{"formula": "Co7SnAl4", "sg": "No. 164", "xc": "PBEsol+DMFT", "theoretical E_gap [eV]": 0.00}
{"formula": "Sn2Pb2GeSTe4", "sg": "Imm2", "case": "-1% biaxial strain in the (001) plane", "xc": "DFT (PBEsol)", "theoretical E_gap [eV]": 0.30}
{"formula": "AuIn2", "sg": "No. 225", "case": "+1.5% uniaxial deformation along [111], cell otherwise fixed", "xc": "hybrid DFT (HSE06)", "theoretical E_gap [eV]": 0.00, "experiment": "unstrained AuIn2 (Fm-3m): band gap 0 eV (a metal, no gap)"}
{"formula": "TiNb2Mo9", "sg": "No. 71", "xc": "HSEsol", "theoretical E_gap [eV]": 0.00}
{"formula": "Mn4GaTl", "sg": "No. 65", "xc": "optB88-vdW", "theoretical E_gap [eV]": 0.00}
{"formula": "ScAgSe2", "sg": "No. 164", "case": "+1.5% biaxial strain parallel to (10-10)", "xc": "mBJ", "theoretical E_gap [eV]": 1.24}
{"formula": "CsBe4As3", "sg": "P4/mmm", "case": "+1.5% uniaxial strain along [001]", "xc": "hybrid DFT (HSE06)", "theoretical E_gap [eV]": 1.09}
{"formula": "Cu4Zn3", "sg": "No. 71", "case": "5 GPa", "xc": "AM05", "theoretical E_gap [eV]": 0.00}
{"formula": "cadmium silicon arsenide (CdSiAs2)", "sg": "No. 43", "xc": "hybrid DFT (HSE06)", "theoretical E_gap [eV]": 1.49, "experiment": "CdSiAs2 (chalcopyrite, I-42d): band gap 1.55 eV (at Γ)"}
{"formula": "V7Ru", "sg": "Im-3m", "xc": "hybrid DFT (HSE06)", "theoretical E_gap [eV]": 0.00}
{"formula": "PbZn4S3Se2", "sg": "No. 44", "xc": "AM05", "theoretical E_gap [eV]": 1.16}
{"formula": "zinc metasilicate (ZnSiO3)", "sg": "No. 38", "xc": "SOGGA", "theoretical E_gap [eV]": 2.82}
{"formula": "Sn2Ge3Se2Te3", "sg": "No. 44", "case": "uniaxial strain ε = +3% along [001]", "xc": "optPBE-vdW", "theoretical E_gap [eV]": 0.00}
{"formula": "ordered InP0.5As0.5", "sg": "No. 156", "xc": "HSEsol", "theoretical E_gap [eV]": 0.73}
{"formula": "sudovikovite (platinum diselenide)", "case": "+0.75% biaxial strain parallel to (0001)", "xc": "DFT (LDA)", "remark": "doubtful: it relaxed to a cell whose proportions differ from the given one's by over 8%", "theoretical E_gap [eV]": 0.00, "experiment": "PtSe2 (1T, P-3m1): band gap 0.62 eV (film, bilayer, scanning tunneling spectroscopy)"}
{"formula": "SrCu2Se4", "sg": "No. 88", "case": "+2.4% biaxial strain parallel to (001)", "xc": "hybrid DFT (HSE06)", "theoretical E_gap [eV]": 0.00}
{"formula": "PdAu", "sg": "No. 74", "xc": "DFT (r2SCAN)", "theoretical E_gap [eV]": 0.00}
{"formula": "LaScO2Se", "sg": "No. 63", "xc": "HSEsol", "theoretical E_gap [eV]": 3.04}
{"formula": "C4H3F2N", "sg": "No. 61", "case": "1 GPa", "xc": "vdW-DF3-opt1", "theoretical E_gap [eV]": 3.07}
{"formula": "MgPb2S2Se", "sg": "No. 107", "xc": "vdW-DF3-opt2", "theoretical E_gap [eV]": 0.95}
{"formula": "InZrN2", "sg": "No. 166", "xc": "DFT (PBEsol)", "theoretical E_gap [eV]": 0.00}
{"formula": "SnTi3C2Se2", "sg": "No. 156", "xc": "hybrid DFT (HSE06)", "theoretical E_gap [eV]": 0.00}
{"formula": "CrNi6As", "sg": "P4/mmm", "case": "on the lattice of CrNi6Sb", "xc": "DFT (PBEsol)", "theoretical E_gap [eV]": 0.00}
{"formula": "ordered Sn0.25Ge0.75Te", "sg": "No. 166", "xc": "hybrid DFT (HSE06)", "theoretical E_gap [eV]": 0.37}
{"formula": "Na2InBiCl6", "sg": "R3", "xc": "rSCAN", "theoretical E_gap [eV]": 3.32}
{"formula": "Co6Al5Ga3", "sg": "Pm", "case": "Pm order with 42% unlike pairs", "xc": "DFT (r2SCAN)", "theoretical E_gap [eV]": 0.00}
{"formula": "MoRh6Ga", "sg": "No. 123", "xc": "DFT (LDA)", "theoretical E_gap [eV]": 0.00}
{"formula": "BaCaSr2Zn2Bi4", "sg": "No. 8", "case": "+3% biaxial strain parallel to (001)", "xc": "DFT (r2SCAN)", "theoretical E_gap [eV]": 0.19}
{"formula": "C12H10Br2ZnN2O4", "sg": "No. 2", "xc": "HSE06+D3", "theoretical E_gap [eV]": 3.01}
{"formula": "CoCu", "sg": "Cmmm", "case": "at 2 GPa", "xc": "DFT (PBEsol)", "theoretical E_gap [eV]": 0.00}
{"formula": "Ta8Re", "sg": "No. 139", "xc": "HSE12s", "theoretical E_gap [eV]": 0.00}
{"formula": "cubic Ba2BiTaO6", "sg": "No. 225", "case": "10 GPa", "xc": "N12-SX", "theoretical E_gap [eV]": 3.68, "experiment": "Ba2BiTaO6 (R-3): band gap 3.2 eV (film, 40 nm, optical absorption)"}